Calculations on the sodium lithium rhenium fluoride NaLiReF₆ (P3̄1c, no. 163) with DFT (r2SCAN) yield a net spin moment of 0.33 μ_B/atom.
Calculations on the lanthanum zinc sulfide La₄Zn₂S (C2/m, no. 12) with DFT (r2SCAN) yield a net spin moment of 0.00 μ_B/atom.
Calculations on Nb₆NiCu intermetallic (I4/mmm, no. 139) with DFT (r2SCAN) yield a net spin moment of 0.00 μ_B/atom.
Calculations on Am2BN2I (P21/m) with DFT (r2SCAN) yield a net spin moment of 0.00 μ_B/atom.
With r2SCAN+rVV10, we obtain for the cesium ytterbium sulfide CsYbS₂ (P6₃/mmc, no. 194) a net spin moment of 0.00 μ_B/atom.
Calculations on SrEuH2Cl2 (P4mm) with DFT (r2SCAN) yield a net spin moment of 1.17 μ_B/atom.
Calculations on MgCoAs (Pnma) with DFT (r2SCAN) yield a net spin moment of 0.00 μ_B/atom.
Calculations on La₂MgNi₉ intermetallic (R3m, no. 160) with DFT (r2SCAN) yield a net spin moment of 0.17 μ_B/atom.
With r2SCAN+U, we obtain for GaFe₂LaCa₂O₈ (Pm, no. 6) a net spin moment of 0.00 μ_B/atom.
Calculations on Zr₂FeCo intermetallic (Fm3̄m, no. 225) with DFT (r2SCAN) yield a net spin moment of 0.32 μ_B/atom.
Calculations on CaV₂P₃O₁₂ (C2, no. 5) with r2SCAN+U yield a net spin moment of 0.00 μ_B/atom.
In experiments on W2NiLa2Ba2O12 (R-3), the saturation moment per atom is 0.1053 μB (powder, 2 K, DC magnetisation). Calculations on W₂NiLa₂Ba₂O₁₂ (R3̄m, no. 166) with r2SCAN+U yield a net spin moment of 0.11 μ_B/atom.
Calculations on NbNiPt₅ intermetallic (P4/mmm, no. 123) with DFT (r2SCAN) yield a net spin moment of 0.26 μ_B/atom.
Calculations on NbVMn (Imma) with DFT (r2SCAN) yield a net spin moment of 0.00 μ_B/atom.
With DFT (r2SCAN), we obtain for KAmO3 (Pm-3m) a net spin moment of 0.00 μ_B/atom.
With DFT (r2SCAN), we obtain for Ni₄PdPt₄ intermetallic (I4/mmm, no. 139) a net spin moment of 0.53 μ_B/atom.
Calculations on the potassium thallium chromium chloride K₂TlCrCl₆ (P2₁/c, no. 14) with r2SCAN+U+rVV10 yield a net spin moment of 0.00 μ_B/atom.
Calculations on the calcium europium titanium nitride CaEuTi₂N₄ (Pmm2, no. 25) with DFT (r2SCAN) yield a net spin moment of 0.86 μ_B/atom.
Calculations on Mn₂Pt₅Al intermetallic (Pbam, no. 55) with DFT (r2SCAN) yield a net spin moment of 0.00 μ_B/atom.
Calculations on RhOsO4 (Cmmm) with DFT (r2SCAN) yield a net spin moment of 0.00 μ_B/atom.
Calculations on Sc₇BBr₁₂ (R3̄, no. 148) with r2SCAN+rVV10 yield a net spin moment of 0.00 μ_B/atom.
With DFT (r2SCAN), we obtain for Ni₂PdPt₅ intermetallic (P1, no. 1) a net spin moment of 0.50 μ_B/atom.
Calculations on FeOSe (P21/c) with DFT (r2SCAN) yield a net spin moment of 0.00 μ_B/atom.
Calculations on ZrNiRhAl (F-43m) with DFT (r2SCAN) yield a net spin moment of 0.00 μ_B/atom.
With DFT (r2SCAN), we obtain for Ba₂ZnGa intermetallic (P2₁/m, no. 11) a net spin moment of 0.14 μ_B/atom.
With DFT (r2SCAN), we obtain for ZrTi₂Co₉ intermetallic (R3̄m, no. 166) a net spin moment of 0.90 μ_B/atom.
With r2SCAN+U, we obtain for Li3Ni4SbO8 (C2/m) a net spin moment of 0.25 μ_B/atom.
Calculations on Ba₈CaAu₄ intermetallic (C2/m, no. 12) with DFT (r2SCAN) yield a net spin moment of 0.06 μ_B/atom.
With r2SCAN+U+rVV10, we obtain for the potassium silver molybdenum bromide KAg₂MoBr₈ (P1̄, no. 2) a net spin moment of 0.21 μ_B/atom.
Calculations on the scandium nickel iridium silicide ScNiIrSi₂ (I4̄m2, no. 119) with DFT (r2SCAN) yield a net spin moment of 0.00 μ_B/atom.
Calculations on Y3Co4Si4 (I-43m) with DFT (r2SCAN) yield a net spin moment of 0.00 μ_B/atom.
When Sc3In (hexagonal, P63/mmc) is measured, the saturation moment per atom is 0.045 μB. With DFT (r2SCAN), we obtain for Sc₃In intermetallic (Pmmn, no. 59) a net spin moment of 0.48 μ_B/atom.